K2 Na2 S1 Te1 (space group P4mm) by DFT-PBEsol (remark: doubtful) -> mh* (harmonic average over directions) 0.747 m_0
Be1 Se1 (space group P4/nmm) by HSE06+D3(BJ) -> computed Eg (direct) 3.506 eV; vs experiment: Be1 Se1 (zincblende, F-43m): smallest direct gap 5.5 eV (direct gap at zone centre)
F1 Na1 Ra1 S1 (space group P4/nmm) by HISS (remark: without LO-TO splitting) -> maximum zone-center phonon frequency (no LO-TO splitting) 317 1/cm
Bi1 Cd2 Cl1 I2 Mg1 (space group Pm) by MACE-MPA-0 (machine-learned potential) -> isotropic shear modulus μ (Hill approximation) 5.01 GPa, Young's modulus E in the Hill approximation 13.16 GPa, ν (Hill average) 0.313, longitudinal sound velocity vl (polycrystalline) 2.044 km s⁻¹, transverse sound velocity vt of the polycrystalline aggregate 1.066 km s⁻¹, Debye temperature (elastic) 103.7 K
Al2 As3 Ga1 (space group R3) by MACE-MPA-0 (machine-learned potential) -> volume 23.6 Å^3/atom
C1 Ga1 Li1 (space group F-43m) by PET-OMat-S+D3(BJ) (machine-learned potential) -> lowest optical-branch frequency at the BZ center (negative for an imaginary mode) 447.5 1/cm
HfTiNb8 (space group Cmmm) by PET-MAD-S 1.6 (machine-learned potential) -> transverse sound velocity vt of the polycrystalline aggregate 1.303 km s⁻¹, Debye temperature (elastic) 166.9 K
Cs1 H1 Sn1 (space group Ama2) by DFT-HSE06 (remark: without LO-TO splitting) -> maximum zone-center phonon frequency (no LO-TO splitting) 1570 1/cm
La2Al2SeS3 (space group Pm) by DFT-r2SCAN -> max. Γ phonon freq. (computed cell) 398.7 1/cm
MoPt2-type VNi2, +0.8% (010) biaxial strain by MEAM (force field) (remark: doubtful: it relaxed to a cell whose proportions differ from the given one's by over 8%) -> volume 12.3 Å^3/atom; vs experiment: unstrained VNi2 (Immm): volume 11.57 Å³/atom (diffraction)
Hg1 Pb2 Sn2 Te5 (space group Imm2) by DFT-PBEsol (remark: without LO-TO splitting) -> maximum zone-center phonon frequency (no LO-TO splitting) 118 1/cm
Se1 Sn2 Te1 (space group Pmmn), lattice parameters set to Pb2SeTe values by WC -> computed band gap Eg 0.00 eV
Ga1 Gd3 O1 (space group Pm-3m), -3.6% strain along the [001] axis, no transverse cell relaxation by MACE-MPA-0 (machine-learned potential) (remark: not the ground state; without LO-TO splitting) -> maximum zone-center phonon frequency (no LO-TO splitting) 417 1/cm
Pt3 Ru1 Sr8 (space group Pm-3m) by DFT-HSE06 -> DOS near EF (about ±0.4 eV) 0.559 states/eV per atom, isotropic shear modulus μ (Hill approximation) 12.95 GPa, Young's modulus E in the Hill approximation 34.36 GPa, second-order elastic constant C11 78.43 GPa, second-order elastic constant C12 10.29 GPa, second-order elastic constant C44 5.86 GPa
Ge1 Ir6 Si1 (space group I-42m), +0.75% [001] uniaxial strain by DFT-HSE06 -> computed band gap Eg 0.00 eV
VCuAl (space group I4mm) by PET-OMAD-S (machine-learned potential) -> heat of formation -0.13 eV per atom